DFT results

Q: What does DFT (PBEsol) give for ordered Hf0.5Zr0.5Mo2N3 (P312)?
A: The formation energy is -0.9 eV per atom.

Q: What does DFT (PBE) give for W3GeSi5 (Imm2)?
A: The formation energy is -0.3 eV per atom.

Q: What does DFT (PBEsol) give for Hg3ZnS3Se (Pm)?
A: The formation energy is -0.3 eV per atom.

Q: What does SevenNet-l3i5 (machine-learned potential) give for SnAsO3 (Fm-3m)?
A: The formation energy is -0.9 eV per atom.

Q: What does DFT (PBEsol) give for Cs2Sn2BrCl5 (I4/mmm)?
A: The formation energy is -1.5 eV per atom.

Q: What does DFT (PBE) give for ordered Ge0.5Si0.5O2 (Cc)?
A: The formation energy is -2.2 eV per atom.

Task: estimate the PET-MAD-S 1.6 (machine-learned potential) result for CdHgZnTe3 (P3m1).
Answer: formation energy -0.4 eV per atom

Task: estimate the PBE+D3(BJ) result for WMoSe4 (P-3m1).
Answer: formation energy -0.6 eV per atom

Q: What does DFT (PBEsol) give for ordered Cd1.5Mg0.5SnO3 (P4mm) (remark: doubtful: it includes the strain energy of another functional's geometry)?
A: The formation energy is -1.1 eV per atom.

Task: estimate the r2SCAN+rVV10 result for a 2D slab of ordered NbS1.5Se0.5 (remark: doubtful: it includes the strain energy of another functional's geometry).
Answer: formation energy -1.1 eV per atom

Task: estimate the SevenNet-l3i5 (machine-learned potential) result for AlGa5N6 (P31m).
Answer: formation energy -0.7 eV per atom

Task: estimate the PBE+U result for Mg2FeNi3O8 (R-3m).
Answer: formation energy -1.7 eV per atom

Q: What does DFT (PBE) give for Na6GeO (P-6m2)?
A: The formation energy is -0.3 eV per atom.

Task: estimate the RPBE result for ordered Ta0.5Nb0.5C (P4/mmm).
Answer: formation energy -0.6 eV per atom

Q: What does BLYP give for CoIrAl2 (P4/mmm) (remark: doubtful: it includes the strain energy of another functional's geometry)?
A: The formation energy is -0.8 eV per atom.

Task: estimate the MACE-MPA-0 (machine-learned potential) result for HfSi3O8 (Cmmm).
Answer: formation energy -2.9 eV per atom

Task: estimate the DFT (PBEsol) result for ordered SnTiS0.5Se3.5 (P3m1) (remark: doubtful: it includes the strain energy of another functional's geometry).
Answer: formation energy -0.7 eV per atom

Q: What does PBE+U give for ZnVFeO4 (Cmcm)?
A: The formation energy is -1.9 eV per atom.

Task: estimate the vdW-DF-cx result for MnFeCo6 (P4/mmm) (remark: doubtful: it includes the strain energy of another functional's geometry).
Answer: formation energy 0.0 eV per atom

Q: What does DFT (PBE) give for HfZr2NbSi4 (Pmmm)?
A: The formation energy is -0.5 eV per atom.

Task: estimate the PET-MAD-S 1.6 (machine-learned potential) result for Li2CuSb (Fm-3m).
Answer: formation energy -0.3 eV per atom

Task: estimate the DFT (PBEsol) result for Sn6SSe3Te2 (C2/m).
Answer: formation energy -0.4 eV per atom

Task: estimate the r2SCAN meta-GGA result for B2 W0.5Mo0.5 (Pm-3m).
Answer: formation energy 0.0 eV per atom

Experiment gives MgO (Fm-3m) a formation enthalpy of -600 kJ/mol, or -3.11 eV/atom (powder, tabulated experimental enthalpy).
Q: What does rSCAN give for h-MgO?
A: The formation energy is -3.0 eV per atom.